{"formula": "monoclinic gallium(III) sulfide", "sg": "Cc", "case": "under biaxial strain of +2.4% in the (001) plane, other dimensions fixed", "xc": "DD-RSH-CAM", "calculated energy gap [eV]": 3.50, "experimental value": "unstrained Ga2S3 (Cc): band gap = 3.2 eV"}
{"formula": "β-vanadium pentoxide", "xc": "r²SCAN+D3(BJ)-ATM", "calculated energy gap [eV]": 1.81, "experimental value": "V2O5 (orthorhombic, Pmmn): optical gap = 2.2 eV (single crystal, optical absorption edge)"}
{"formula": "magnesium germanium nitride", "sg": "P3m1", "xc": "HSE06", "calculated energy gap [eV]": 1.48, "experimental value": "MgGeN2 (Pna21): band gap = 4.28 eV (film, optical transmittance)"}
{"formula": "SrPbF₄", "sg": "R-3m", "xc": "PBEsol+D3", "calculated energy gap [eV]": 4.51}
{"formula": "Lu₂ScSn₃O₆", "sg": "C2/m", "xc": "MS-PBEl", "calculated energy gap [eV]": 0.00}
{"formula": "Na2ZrF6", "sg": "P-31m", "xc": "HSE06", "calculated energy gap [eV]": 9.33}
{"formula": "Ti₂GaN", "sg": "R-3m", "case": "5 GPa", "xc": "optB86b-vdW", "calculated energy gap [eV]": 0.00}
{"formula": "Pb₂MgS₂Se", "sg": "P-3m1", "case": "constrained to the Pb₂CdS₂Se lattice", "xc": "HSE06", "calculated energy gap [eV]": 1.06}
{"formula": "Sr2AuAs", "sg": "R3m", "xc": "GW (G0W0@r²SCAN)", "calculated energy gap [eV]": 0.81}
{"formula": "Cd₂HgSeTe₂", "sg": "Imm2", "xc": "r²SCAN+D4+SOC", "calculated energy gap [eV]": 0.28}
{"formula": "CsRbK4Te2H2", "sg": "I4/mmm", "xc": "M08-SO", "calculated energy gap [eV]": 4.73}
{"formula": "Pb₃SnSTe₃", "sg": "R3m", "xc": "PBE0", "remark": "doubtful: this method may have relaxed the cell to another structure than the given one", "calculated energy gap [eV]": 1.34}
{"formula": "SnHfS₂Se₂", "sg": "P3m1", "xc": "HISS", "calculated energy gap [eV]": 1.53}
{"formula": "GeSi4C5", "sg": "Imm2", "case": "on the lattice of SnSi4C5", "xc": "HSE06", "calculated energy gap [eV]": 2.25}
{"formula": "ZnHgC₄N₄Se₃S", "sg": "P1", "xc": "evGW0@r²SCAN", "calculated energy gap [eV]": 4.47}
{"formula": "Mg₂LiAg", "sg": "Fm-3m", "case": "constrained to the Mg₂PtAg lattice", "xc": "BEEF-vdW", "calculated energy gap [eV]": 0.00}
{"formula": "8H-silicon carbide", "xc": "HSE06", "calculated energy gap [eV]": 2.68, "experimental value": "band gap = 2.86 eV (8H, indirect, exciton gap)"}
{"formula": "NaMg₄Sb₃", "sg": "R-3m", "xc": "evGW0@r²SCAN", "calculated energy gap [eV]": 1.35}
{"formula": "CuAgB₂S₂Se₂", "sg": "C2", "case": "+1.6% equibiaxial strain in (010)", "xc": "mBJ", "calculated energy gap [eV]": 2.21}
{"formula": "CdIn4Bi4S", "sg": "R3m", "xc": "HSE06", "calculated energy gap [eV]": 0.00}
{"formula": "In₂AlGaSe₆", "sg": "P1", "case": "2 GPa", "xc": "r²SCANh", "calculated energy gap [eV]": 2.04}
{"formula": "CoAl₄", "sg": "I4/mmm", "xc": "PBEsol+DMFT", "calculated energy gap [eV]": 0.00}
{"formula": "NiO₂F₂", "sg": "P-1", "xc": "HSE06", "calculated energy gap [eV]": 2.17}
{"formula": "γ-copper(I) bromide", "case": "1.5 GPa", "xc": "GFN1-xTB (tight binding)", "calculated energy gap [eV]": 2.21, "experimental value": "CuBr (F-43m) at ambient pressure: band gap = 3.08 eV (direct)"}